First-principles data

Task: estimate the r2SCAN's bands fitted to HSE06's (without spin-orbit coupling) result for Ba3Mo2O9 (R-3c, rhombohedral) (temperature: 900, bands: hse06, carriers: electrons, doping: 19).
Answer: HSE06 energy gap E_g of the underlying band structure 4.21 eV

Task: estimate the r2SCAN+U result for MgFeVMo3O14 (P1) (temperature: 300, grain: 50).
Answer: relative weight of four-phonon processes in the scattering of heat-conducting phonons at 300 K (r2SCAN+U Boltzmann transport) 39.5 %, Λ_50 (r2SCAN+U phonon BTE, 300 K) 1.0 nm and κ_L/κ_L,bulk for 50 nm grains at 300 K (r2SCAN+U) 96 %

Q: What does r2SCAN+rVV10 give for ClGaGd (P-3m1, trigonal) (remark: without scattering by electrons or spins)?
A: The lattice thermal conductivity along the a axis at 300 K from the Boltzmann transport equation with r2SCAN is 9.10 W/m·K, the κ_ph(300 K) parallel to b from the Peierls–Boltzmann equation at the r²SCAN level is 9.10 W/m·K, the lattice thermal conductivity κ_L in the c direction at 300 K from the phonon BTE with the r2SCAN functional is 0.91 W/m·K, the mean κ_lat at 300 K with no phonon–isotope scattering (r2SCAN phonon BTE) is 6.49 W/m·K and the lattice thermal conductivity along the most conductive direction at 300 K (BTE, r2SCAN) is 9.10 W/m·K.

Q: What does AMSET without the carriers' screening of phonons (r2SCAN's bands fitted to HSE06's, with spin-orbit coupling) give for Ga2S2Te (I41md, tetragonal)?
A: The POP share of the total electron scattering rate at 600 K (pure crystal) is 97 %, the n-type power factor anisotropy at 600 K (AMSET, best-axis peak over worst-axis value at the same doping) is 1.1, the AMSET power factor at 600 K and optimal electron doping along the most favourable axis is 19.7 μW/(cm K²), the electrical conductivity at an electron concentration of 10¹⁹ cm⁻³ and 600 K (AMSET) is 41 S/cm and the AMSET carrier mobility at an n-type doping level of 10¹⁹ cm⁻³ and T = 600 K is 26 cm2/V·s.

Task: estimate the DFT-r2SCAN result for Si3U (Pm-3m, cubic).
Answer: computed bandgap energy 0.0 eV
Experimentally, it has a band gap of 0 eV (a metal, no gap).

Q: What does r2SCANh give for B3O6Sc (C2, monoclinic)?
A: The atomic volume is 11 Å³/atom.

Task: estimate the r2SCAN+rVV10 result for AgInMg2S4 (Pmn21, orthorhombic).
Answer: heat of formation -1.1 eV/atom

Task: estimate the Boltzmann equation in r2SCAN+D4 result for AlSiTe3 (P-31m, trigonal).
Answer: wave-like tunneling fraction of the lattice thermal conductivity at 300 K from the Boltzmann transport equation with r2SCAN 3.42 %, BTE-calculated mean phonon thermal conductivity κ_ph at 300 K using the r²SCAN functional 4.70 W/m·K, mean phonon Γ/ω (r2SCAN+vdW, 300 K) 2.1 %, lowest directional κ_L at 300 K (r2SCAN, phonon BTE) 1.02 W/m·K and lattice thermal conductivity anisotropy κ_max/κ_min at 300 K (dispersion-corrected r2SCAN) 6.41

Q: What does PBEsol, with the gap widened to HSE06's give for Ga2MgN4Sn (I-42m, tetragonal)?
A: The high-frequency dielectric constant with the band gap corrected to the HSE06 value is 5.4 and the static permittivity ε_s (HSE06-corrected band gap) is 10.0.

Task: estimate the r2SCAN+U (U by linear response) result for CuF6Ni (R-3, rhombohedral) (element: Ni).
Answer: E_g (r2SCAN+U, own U, V = 0) 0.56 eV

Q: What does r2SCAN+rVV10 give for AgLa4Te3 (P2/c, monoclinic)?
A: The heat of formation is -1.4 eV/atom.

Task: estimate the DFT-r2SCAN result for GeTe3Tl3 (P-1, triclinic).
Answer: incompressibility 15 GPa